DFT results

formula  space group  case  theory  remark  result  observed
MgScVO4  P4122  -  r²SCAN  -  crystal density 3.89 g/cc; E_compound − E_competing phases 24 meV per atom; cohesive energy 6.27 eV/atom  -
AlTaO4  C2/m  -  r²SCAN  -  electronic contribution to the dielectric constant 3.65; lowest zone-centre optical mode frequency 97 1/cm; highest phonon frequency at Γ with the non-analytical term correction 1054 1/cm  -
Sm3BeAlO7  P63  -  HSE  4f levels left out  calculated smallest valence-to-conduction band separation at the same k-point 6.38 eV  -
PtIn2  Fm-3m  (111) surface  r²SCAN  -  surface energy 0.87 J/m2  -
lammerite (Cu3(AsO4)2)  P21/c  -  r²SCAN  -  K_0 110 GPa  -
orthorhombic CuPt3O4  Pmmm  -  r²SCAN  the magnetic order is undecided  net magnetic moment μ 0.00 Bohr magnetons per atom  -
orthorhombic MnTi2O6 (131)  Fddd  on: cation, u: Mn 0  r2SCAN+U with 0 eV on Mn  -  H2O adsorption energy at a metal or metalloid cation site -1.06 eV; NH3 adsorption energy at a metal or metalloid cation site -1.47 eV; E_ads(H2O) − E_ads(NH3) on a metal or metalloid ion 0.42 eV  -
cubic Sr6HfO8 (111)  Fm-3m  -  r²SCAN  on (111), C next to Sr, H to O  dissociative adsorption barrier of gas-phase CH4 (r2SCAN) 0.16 eV; CH4 dissociated-state energy with the fragments next to each other (r2SCAN meta-GGA) -0.38 eV  -
tetragonal Mn2Co  I4/mmm  -  r²SCAN  -  largest atomic magnetic moment 3.41 μB; saturation magnetisation μ_0M_s 0.00 T; Fermi-level spin polarization magnitude 0.00 %; min(E_non-FM) − E_FM -180.3 meV per magnetic atom  -
rhombohedral RbHfReN4  R-3m  -  r2SCAN+rVV10  -  crystal density 5.80 g/cc; cohesive energy 5.73 eV/atom  -
rhombohedral LuGeSe3  R-3  -  HSE06+D3  -  enthalpy of formation -1.17 eV/atom  -
rhombohedral Al4RhF15 (11-20)  R-3  -  r²SCAN  -  surface energy 1.12 J/m2  -
ZrMo2 Laves phase  -  -  r²SCAN  -  modulus of elasticity in shear 60 GPa; E-modulus 165 GPa  shear modulus = 66.1 GPa (longitudinal and transverse sound velocities)
trigonal Cs2Ba2Mn3TeO12  P-3m1  -  r2SCAN+U  -  mean atomic volume 15.6 Å^3/atom  -
triclinic Cd4Zn4SeS7  P1  -  HSE  -  calculated band-gap energy 2.59 eV  -
orthorhombic La2AlP3  Pnma  -  HSE  -  calculated band-gap energy 0.21 eV  -
tetragonal FeRuIrGe  P4/nmm  -  r²SCAN  -  mean atomic volume 13.5 Å^3/atom  -
cubic Zr3TiO  Pm-3m  -  r²SCAN  -  K_0 139 GPa  -
monoclinic Pb8Ti15MoO40  Cm  -  r2SCANh  -  mean atomic volume 13.6 Å^3/atom  -
HgZn4S5  I-4  (130) surface  r²SCAN  -  surface energy 0.61 J/m2  -
tetragonal Sr5CaSi2O10 (101)  P4cc  -  r²SCAN  -  adsorption energy of the undissociated H2 molecule with the r²SCAN meta-GGA -0.15 eV  -
monoclinic CrSiTeO8 (001)  P21/c  -  HSE06, as a correction to r2SCAN+rVV10  the crystal distorts in a learned potential  HSE06-calculated ionization energy (IE) 9.82 eV; HSE06 electron affinity of the most stable surface 6.20 eV  -
LaCo2Al9  P6/mmm  (10-11) surface, no spin  GGA-PBEsol  -  surface energy 1.43 J/m2  -
orthorhombic Be18Hf18TiTe18  Pmm2  -  r2SCAN+rVV10  -  modulus of elasticity in shear 30 GPa; E-modulus 76 GPa  -
monoclinic PbTa2N2Cl6  C2/m  -  HSE  -  calculated band-gap energy 3.25 eV  -
tetragonal CoTiTaO6  P42nm  -  r2SCAN+U  -  relative mass loss Δm/m_0 for the first O2 release step 1.4 %  -
cubic Rh2MnAl  Fm-3m  -  r²SCAN  -  net magnetic moment μ 0.00 Bohr magnetons per atom  -
KWO3  Cmcm  -  r²SCAN  -  enthalpy of formation -2.19 eV/atom  -
orthorhombic Ag5Ir3Te6  Cmcm  -  r²SCAN  -  net magnetic moment μ 0.00 Bohr magnetons per atom  -
triclinic Mg7Ge9O24  P1  -  r²SCAN  -  modulus of elasticity in shear 52 GPa; E-modulus 133 GPa  -
hexagonal SrGa12O19  P63mc  -  r²SCAN  -  enthalpy of formation -2.17 eV/atom  -
monoclinic Mg12TeS11  P2/m  -  r²SCAN  -  crystal density 2.92 g/cc; cohesive energy 3.89 eV/atom  -